DFT results

Compound, Space group, Case, Method, Remark, Result, measured
Mn6AlBSb, "P-6, hexagonal", spins alternating (0001) planes, WC, doubtful: it includes the strain energy of another functional's geometry, energy difference ΔE with respect to the ferromagnetically initialised state -1.86 meV per Mn atom, -
Ga2Al3P2As3, "R3m, rhombohedral", +2% uniaxial strain along [1-100], PBEsol, -, mean transverse normal strain -0.482 %, -
Mg4SSeTe2, "Amm2, orthorhombic", -, PBE0, -, calculated energy gap 3.3 eV, -
Ba3MgP2O, "P4/mmm, tetragonal", -, PET-OMat-S (machine-learned potential), -, volume 33 Å3/atom, -
CaNi2O4, "I41/a, tetragonal", -, PBE, -, volume 12 Å3/atom, -
orthorhombic zinc germanium dinitride, "Pna21, orthorhombic", +3% biaxial strain in the (001) plane, HSE06@PBE, -, calculated energy gap 2.8 eV, "ZnGeN2 (Pna21): band gap 3.4 eV (vapor-liquid-solid grown, photoluminescence)"
ordered Ta0.5Nb0.5P, "Pc, monoclinic", Pc order with 38% unlike pairs, PBEsol, -, total-energy difference E − E(ordered C2) 0.252 meV per atom, -
BiSbSeTe2, Pm, -, PBEsol+D3, doubtful: it includes the strain energy of another functional's geometry, formation energy per atom -0.2 eV per atom, -
SnO, Pmn21, -, revPBE+D3(BJ), doubtful: it relaxed to a cell whose proportions differ from the given one's by over 8%, volume 18 Å3/atom, SnO (P4/nmm): volume 17.46 Å³/atom (diffraction)
KAgH2O2, "Pm, monoclinic", -, HSE06, -, calculated Eg (direct) 2.691 eV, -
Pb2SnTiO6, "P4mm, tetragonal", -, PBEsol, -, electron band mass 0.48 m0, -
Ta2O5 (tantalum(V) oxide), "Pmmn, orthorhombic", -, vdW-DF, -, orientationally averaged effective hole mass (harmonic average) 2.224 m0, -